According to PBE+D3(BJ), VWSSe3 in P3m1 has a mass per unit volume of 7.378 g/cc, an average distance from each atom to its closest neighbor of 2.463 angstrom, a lattice parameter along the a axis of 3.247 angstrom, a lattice parameter c of 12.42 angstrom and a V-site bond length averaged over the 6 nearest neighbours of 2.469 angstrom.
At the LDA level, trigonal Te (under uniaxial strain of +3.6% in the [0001] direction) (remark: without LO-TO splitting) shows a top zone-centre optical mode of 121 cm^-1. In the lab, unstrained Te (P3121) shows a highest zone-centre phonon of 141.2 cm⁻¹ (powder, Raman).